Simulation summary

formula	symmetry	expt.	theory	result
orthorhombic water	Cmc2$_{1}$, orthorhombic	H2O (ice I (hexagonal), P63/mmc): formation enthalpy -292.72 kJ/mol, or -1.0113 eV/atom (273 K)	hybrid DFT (HSE06)	formation energy -1.07 eV per atom
tetragonal CuGaMg$_{2}$S$_{4}$	I$\bar{4}$, tetragonal	-	r2SCAN+rVV10	density 3.16 g/cm³; energy above competing phases 50 meV/atom; cohesive energy 4.04 eV/atom
hexagonal AsIrYb	P$\bar{6}$2m, hexagonal	-	DFT (r2SCAN)	largest atomic moment 0.28 μB; magnetisation 0.06 T; size of the spin polarisation at Fermi level 81 %; lead of parallel spins over the best other order 1 meV per magnetic atom
AsCl9	P-1	-	r2SCAN+D4	calculated band gap 1.64 eV
cubic Be$_{4}$MnSi	F$\bar{4}$3m, cubic	-	DFT (r2SCAN)	bulk modulus 145 GPa
LiFeF4	P-421m	-	a study of an altermagnet's splitting in HSE06 (with PBE+U's k-mesh correction)	mean altermagnetic splitting in HSE06 0.044 eV
tetragonal lithium metaborate	I$\bar{4}$2d, tetragonal	-	DD-RSH-CAM	calculated excess of the least direct gap over the band gap by DD-RSH-CAM 0.05 eV
berlinite aluminum phosphate	-	density 2.56 g/cm³ (trigonal, single crystal, 298 K)	hybrid DFT (HSE06)	calculated least direct gap 7.74 eV; density 2.51 g/cm³
monoclinic FeLi$_{3}$O$_{4}$	C2/m, monoclinic	-	r2SCAN+U	volume 8.1 Å³ per atom
monoclinic Cl$_{4}$CrV	C2/c, monoclinic	-	r2SCAN+U	calculated band gap 1.57 eV
orthorhombic NiO$_{4}$Te	Pnc2, orthorhombic	-	r2SCAN+U	largest altermagnetic splitting 0.22 eV; mean altermagnetic splitting 0.034 eV; lead of the best altermagnetic order over the best other 1.5 meV per magnetic atom
orthorhombic Br$_{5}$Cs$_{3}$Cu$_{2}$	Cmcm, orthorhombic	Br5Cs3Cu2 (Pnma): volume 35.68 Å³/atom (diffraction)	r2SCAN+rVV10	volume 35.4 Å³ per atom
YbLuMg2	Fm-3m	-	DFT (r2SCAN)	volume 27.1 Å³ per atom
AgPdMoCl6	P21212	-	r2SCAN+U+rVV10	formation energy -0.87 eV per atom
cubic Mn$_{3}$N$_{4}$Na	Pm$\bar{3}$m, cubic	-	DFT (r2SCAN)	density 5.44 g/cm³; cohesive energy 3.86 eV/atom; states at Fermi level 0.385 per eV per atom
orthorhombic H$_{3}$Na$_{2}$Pd	Immm, orthorhombic	-	r2SCANh	net magnetic moment 0.00 μB per atom